Simulation summary

Task: estimate the DFT (r2SCAN) result for Ag₂MgSiO₄ (I-4, No. 82).
Answer: mass density 5.32 g/cm3, formation energy with respect to competing phases 32 meV atom⁻¹ and crystal binding energy relative to isolated atoms 4.88 eV per atom

Q: What does DFT (r2SCAN) give for Pa2Ni2In (P4/mbm)?
A: The formation energy from the elements is -0.40 eV per atom.

Task: estimate the DFT (r2SCAN) result for intermetallic Ag₃Ga₂Al₄ (P-3m1, No. 164).
Answer: shear modulus 41 GPa and E 106 GPa

Task: estimate the r2SCAN+rVV10 result for sodium barium indium telluride (NaBaInTe₂) (P3m1, No. 156).
Answer: magnetization M 0.00 μB/atom

Q: What does DFT (r2SCAN) give for intermetallic Ni₃PtAl₄ (P4/mmm, No. 123)?
A: The average volume per atom is 12.4 Å³ per atom.

Task: estimate the Meep, on r2SCAN+D4 result for hafnium nitride (Hf₅N₄) (P-3m1, No. 164).
Answer: wire grid polarizer contrast ratio at 193 nm 34.4 dB and wire-grid polarizer transmittance at 193 nm 26 %

Task: estimate the DFT (r2SCAN) result for orthorhombic Bi₄Ti₃O₁₂ (111) (Aea2, No. 41).
Answer: surface energy per unit area 0.92 J/m2

Task: estimate the DFT (r2SCAN) result for AgNi2PdO4 (C2/m).
Answer: shear modulus 54 GPa and E 148 GPa

Task: estimate the DFT (r2SCAN) result for AlAsO₄ (Cmmm, No. 65) (temperature: 300).
Answer: c-axis phonon thermal conductivity κph at T = 300 K (Boltzmann transport equation, r²SCAN meta-GGA) 68.13 W/m·K

Q: What does r2SCAN+rVV10 give for yttrium silver antimonide (Y₃Ag₃Sb₄) (I-43d, No. 220)?
A: The shear modulus is 39 GPa and the E is 101 GPa.

Task: estimate the DFT (r2SCAN) result for MgZr2N3 (Cmmm).
Answer: magnetization M 0.00 μB/atom

Task: estimate the HSE06, on the structure from r2SCAN+U, of the electrons alone, at long wavelengths result for cadmium vanadium oxide (CdVO₃) (P-1, No. 2).
Answer: Δn 0.238 and index of refraction 2.262

Q: What does HSE06+D3 give for tungsten sulfide (WS₂) (P6₃/mmc, No. 194)?
A: The theoretical Eg (direct) is 2.40 eV, the theoretical E_gap with SO coupling is 1.24 eV, the mass density is 8.19 g/cm3 and the formation energy with respect to competing phases is -911 meV atom⁻¹.
Measurements on it find a smallest direct gap of 1.97 eV (spectroscopic ellipsometry), a band gap of 1.3 eV (single crystal, p-type) and a density of 7.5 g/cm³ (hexagonal, 298 K).

Task: estimate the DFT (r2SCAN) result for the (101) surface plane of scandium germanide (ScGe₂) (Cmcm, No. 63).
Answer: surface energy per unit area 1.10 J/m2

Task: estimate the DFT (r2SCAN) result for hafnium titanium nitride (HfTi₃N) (Pmn2₁, No. 31).
Answer: rms Fermi velocity 1.95 10⁵ m/s, ωp,a 1.96 eV, plasma energy along the b direction 1.22 eV and plasma energy along the c direction 2.37 eV

Task: estimate the G0W0 with spin-orbit coupling result for InGa2N3 (P61).
Answer: theoretical bandgap 2.18 eV